Calculated properties

1. CO2, (0001) surface slab, ca. 8 Å thick, outermost oxygen exchanged for selenium: HSE06@PBE computed Eg 2.64 eV
2. orthorhombic Br3Cl3Rb2Sn [Fmm2]: GW (G₀W₀@PBE) computed Eg 3.97 eV; vs observed: Br3Cl3Rb2Sn (alloy, Fm-3m): optical gap = 3.14 eV (diffuse reflectance)
3. CdI2-type I2Mg [P-3m1]: PBE0@PBE computed Eg 5.18 eV
4. hexagonal AlRhTh [P-62m], (10-10) surface, 12.3 Å slab: r²SCAN+SOC computed Eg 0.00 eV
5. trigonal KNa3O6Te2 [P-3]: HSE06@PBE computed Eg 4.73 eV
6. F2Zn, (001) surface slab, ca. 8 Å thick, outermost zinc exchanged for mercury: HSE06@PBE computed Eg 4.66 eV
7. monoclinic HfS4Zr [C2/m], nanosheet, 3-layer stack: HSE computed Eg 1.94 eV
8. BCT-OZn, (110) surface, 9.8 Å slab: r²SCAN+D3(BJ) computed Eg 1.54 eV; vs observed: bulk OZn (phase not stated): band gap = 3.37 eV (direct, bulk, approximate)